K3AlP2 (#15) was studied in DFT (PBEsol), where its transverse speed of sound in a polycrystal equals 1.610 km/s and its elastic Debye temperature equals 163.4 K.
Within DFT-LDA, MgScZn (#129) is found to have a density of states within about 0.2 eV of the Fermi level of 0.744 states/eV per atom.
Na5AgAs2S8 (Pm) (-0.75% uniaxial strain along [010]) was studied in r2SCAN meta-GGA, where its computed band gap equals 2.11 eV.
Ga2S2Te (I41md) (-3% biaxial strain in the (110) plane, other dimensions held) was studied in HSE06 hybrid DFT, where its computed smallest direct gap equals 3.016 eV.
Rb2Al2PbSn (#99) was studied in MACE-MPA-0 (machine-learned potential), where its elastic constant C44 equals 9.24 GPa, its Poisson's ratio (Hill average) equals 0.252, its longitudinal speed of sound in a polycrystal equals 2.588 km/s, its transverse speed of sound in a polycrystal equals 1.490 km/s and its elastic Debye temperature equals 152.4 K.
Li2InGaSe2Te2 (#39) was studied in PET-OMAD-S+D3(BJ) (machine-learned potential), where its formation energy equals -0.63 eV/atom.
Ba4Zn6TlCdSn8 (I-42m) was studied in SOGGA, where its density of states within about 0.4 eV of the Fermi level equals 0.292 states/eV per atom.
Within PBEsol+DMFT, WV2CN2 (I4/mmm) is found to have a largest lasting moment of a d shell in the paramagnet of 0.598 μB, a largest instantaneous moment of a d shell of 1.847 μB and a mass enhancement of the quasiparticles of 1.636.
Within HSE06 hybrid DFT, YRu3B2 (P6/mmm) is found to have a formation energy of -0.59 eV/atom.
ZrTa2WC4 (#12) was studied in r2SCAN meta-GGA, where its density of states within about 0.2 eV of the Fermi level equals 0.358 states/eV per atom.
SrCaGeO4 (#63) was studied in rigid-ion Morse (force field), where its volume equals 12.4 Å³/atom.
Within SevenNet-0 (machine-learned potential), V4CdO10 (#38) is found to have a volume of 15.6 Å³/atom.
Nb2V2C3N (#166) was studied in DFT (PBEsol), where its bulk modulus equals 318 GPa.
Within DFT (PBEsol), GdIn4 (#11) is found to have a longitudinal speed of sound in a polycrystal of 3.209 km/s, a transverse speed of sound in a polycrystal of 1.632 km/s and an elastic Debye temperature of 187.5 K.
orthorhombic tridymite (SiO2) (#20) was studied in N12, where its computed smallest direct gap equals 6.187 eV. As measured, SiO2 (P42/mnm) has an optical gap of 8.75 eV (single crystal, 290 K, optical absorption threshold).
Within MN12-SX, Cs3AsS4 (#217) is found to have a computed band gap of 2.99 eV.